Simulation summary

Formula, Space group, Case, Functional, Remark, Volume [Å³ per atom], observed
NiCo3Si8, "Cmmm, no. 65", -, GFN1-xTB (tight binding), -, 13.9, -
HgGa2Te4, "I-4, no. 82", -, GGA-PBE, -, 33.7, -
ZrSiO4, "P-421m, no. 113", -, rigid-ion Morse (force field), -, 10.5, ZrSiO4 (I41/amd): volume 10.94 Å³/atom (diffraction)
InAlO3, R32, +2.25% uniaxial strain along [1-100], PET-MAD-S 1.6 (machine-learned potential), -, 10.6, -
CoPt2Ni, "Cm, no. 8", "ε_[100] = -1.5%, uniaxial", EAM (force field), -, 12.7, -
3R-TaS2, -, at 0.5 GPa, r²SCAN+D3(BJ), -, 19.2, TaS2 (Fmm2) at ambient pressure: volume 35.06 Å³/atom (diffraction)
Co4NiGe, "P-6m2, no. 187", -, r²SCAN, -, 11.3, -
GaAlO3, "R32, no. 155", (0001) in-plane biaxial strain of +1%, MACE-MPA-0 (machine-learned potential), -, 9.5, -
WTiO4, "Cmmm, no. 65", (001) in-plane biaxial strain of +1.5%, GGA-PBE, -, 11.3, -
GeSi2N4, Imma, -, CHGNet 0.3.0 (machine-learned potential), -, 9.1, -
Ca3Mn4Ge4, "I-43m, no. 217", -, GGA-PBE, -, 19.1, -
Ta3SiGe4, "P-43m, no. 215", -, GGA-PBE, -, 24.6, -
PbZnSe2, R-3m, at 1 GPa, r²SCAN, -, 23.4, -
Fe3Co2, Fmmm, +2.25% biaxial strain in the (001) plane, EAM (force field), -, 11.8, -
Ag, -, -, MACE-MPA-0 (machine-learned potential), -, 18.0, volume 17.06 Å³/atom (diffraction)
ordered Sn0.5Ge0.25Si0.25S2, "Cmm2, no. 35", -, MACE-MPA-0 (machine-learned potential), -, 21.7, -
ordered Cd0.25Zn0.75S0.5Se0.5, "P3m1, no. 156", at 6 GPa, Stillinger-Weber (force field), -, 20.9, -
orthorhombic GeS, -, -, r²SCAN+rVV10, -, 21.0, volume 20.48 Å³/atom (diffraction)
1T-SnSe2, "P-3m1, no. 164", -, r²SCAN+rVV10, -, 26.4, volume 25.73 Å³/atom (diffraction)
ordered ZnS0.4Se0.2Te0.4, "F222, no. 22", -, GGA-PBE, -, 24.4, -
NiCu2Al, "Cmmm, no. 65", (010) in-plane biaxial strain of -3%, GGA-PBE, -, 12.1, -
Ag2HOI, Pnma, -, r²SCAN, -, 21.3, -
V6PtPd, "Pm-3, no. 200", (001) in-plane biaxial strain of -1.5%, GGA-PBEsol, -, 13.2, -
wurtzite GaAs, -, -, Tersoff (force field), -, 22.6, GaAs (F-43m): volume 22.59 Å³/atom (diffraction)
AgAuSe, "P63/mmc, no. 194", -, r²SCAN, doubtful: it relaxed to a cell whose proportions differ from the given one's by over 8%, 20.5, -
VCoSi, "F-43m, no. 216", -, LDA, -, 12.6, "VCoSi (Pnma): volume 12.23 Å³/atom (293 K, diffraction)"
Na3PS2Se2, "Cc, no. 9", Cc ordered phase, MACE-MPA-0 (machine-learned potential), -, 23.8, -
TaTiN2, "P4/mmm, no. 123", -, r²SCAN, -, 10.2, -
Hf2ZrMoO8, "Amm2, no. 38", -, GGA-PBE, -, 11.0, -
HfVCN, R3m, -, PET-OMat-S (machine-learned potential), -, 10.6, -
Mg2EuYNi8, "R3m, no. 160", -, PBE+U, -, 14.5, -
HfSi, "Cmcm, no. 63", -, PET-OMat-S (machine-learned potential), -, 17.8, HfSi (Pnma): volume 16.97 Å³/atom (diffraction)